Y4Te3Se4 (C2/m) by HSE → calculated lowest direct bandgap 2.22 eV, calculated E<sub>g</sub>^SOC 1.98 eV, calculated minimum vertical band gap in the presence of SOC 2.11 eV
CrF<sub>6</sub>SrTl (Imma) by r2SCAN+U → magnetic moment 0.33 μB/atom
CaGa<sub>4</sub>Se<sub>7</sub> (Pmn2<sub>1</sub>) by r2SCAN+rVV10 → C44 10.1 GPa, C55 12.1 GPa, C66 11.9 GPa
AlCaY<sub>2</sub> (Immm) by r²SCAN → shortest Y–Al bond length 3.08 angstrom, shortest Ca–Al bond length 3.32 angstrom
AlBTa<sub>2</sub> (P6<sub>3</sub>/mmc) by r²SCAN (remark: metallic, and in good metals electrons carry most of the heat) → electronic thermal conductivity from the Wiedemann–Franz law at 300 K 60 W/m-K, Pugh's ductility index (B/G) 1.43, longitudinal sound velocity 5.63 km/s, transverse sound velocity 3.39 km/s, v<sub>m</sub> 3.75 km/s, T<sub>Debye</sub> 453 K, minimum lattice thermal conductivity κ<sub>min</sub> 1.1 W/m-K
ordered Cs<sub>0.5</sub>Li<sub>0.5</sub>GaI<sub>4</sub> (R-3) by r2SCAN+rVV10 → distance to the convex hull 2 meV per atom, cohesive energy E<sub>c</sub> 2.62 eV per atom, crystal density 4.61 g/cm^3, ΔH<sub>f</sub> (incl. SOC) -0.929 eV per atom
La<sub>5</sub>Sc<sub>3</sub> (Cmmm) by r²SCAN → average volume per atom 32.1 Å^3/atom
grossite (CA2) by r²SCAN → modulus of rigidity 58.7 GPa, Young's modulus (Y) 152 GPa, Poisson's ratio 0.30, crystal density 2.91 g/cm^3, bulk modulus of elasticity 124 GPa, universal anisotropic index 0.76; vs observed: Poisson's ratio 0.25 (monoclinic), density 2.9 g/cm³ (monoclinic, theoretical density), bulk modulus 123 GPa (single crystal, high-pressure synchrotron single-crystal X-ray diffraction)
CuGa<sub>2</sub>Y (Cmmm) by r²SCAN (remark: metallic, and in good metals electrons carry most of the heat) → Pugh's ductility index (B/G) 1.77, longitudinal sound velocity 5.01 km/s, transverse sound velocity 2.85 km/s, v<sub>m</sub> 3.16 km/s, T<sub>Debye</sub> 357 K, minimum lattice thermal conductivity κ<sub>min</sub> 0.86 W/m-K
IrP<sub>3</sub>Si<sub>3</sub> (P2<sub>1</sub>) by r²SCAN → distance to the convex hull 31 meV per atom, cohesive energy E<sub>c</sub> 4.97 eV per atom, crystal density 5.26 g/cm^3, ΔH<sub>f</sub> (incl. SOC) -0.497 eV per atom
Cu<sub>3</sub>Pt<sub>3</sub>Te<sub>8</sub> (R-3m) by r2SCAN+rVV10 → shortest Cu–Te bond length 2.54 angstrom, shortest Pt–Te bond length 2.69 angstrom
F<sub>6</sub>InLiMg (P4<sub>2</sub>nm) by r²SCAN → electron DOS mass m<sub>de</sub> 0.63 mₑ, effective density of states in the conduction band at 300 K 1.3e+19 cm⁻³, energy separation to the next conduction band 1.13 eV, hole mass 4.0 mₑ, effective hole mass for density of states calculations 3.6 mₑ, effective density of states in the valence band at 300 K 1.7e+20 cm⁻³